- CdAs2 (space group Pna21): r2SCAN shear modulus 22 GPa, Young's modulus 59 GPa
- CdN2H6Cl2 (space group Cmm2, orthorhombic): r²SCAN+rVV10 net magnetic moment 0.00 μB/atom
- TiMg2Ba2P4 (space group P42/mcm, tetragonal): r²SCAN+rVV10 net magnetic moment 0.00 μB/atom
- MoKOCl5 (space group C2/m, monoclinic): rev-vdW-DF2 formation energy -1.44 eV/atom
- Sc2Mn6S9 (space group P-31m, trigonal): HSE06 calculated band gap 2.33 eV
- ordered WSe1.5S0.5 (space group P3m1, trigonal): r²SCAN+rVV10 net magnetic moment 0.00 μB/atom
- Tc2Mo3Si3 (space group I4/m, tetragonal): PBEsol logarithmic mean energy of the phonons that couple 17.4 meV, London penetration depth without defects 103 nm, coherence length without defects 8 nm, spread of the superconducting gap over the Fermi surface 39 %, product of λ and the phonons' mean square energy 485 meV²
- RuMg2LiH7 (space group P63/mmc, hexagonal): r²SCAN+rVV10 volume 9.1 Å³/atom; vs measured: volume = 9.28 Å³/atom (diffraction)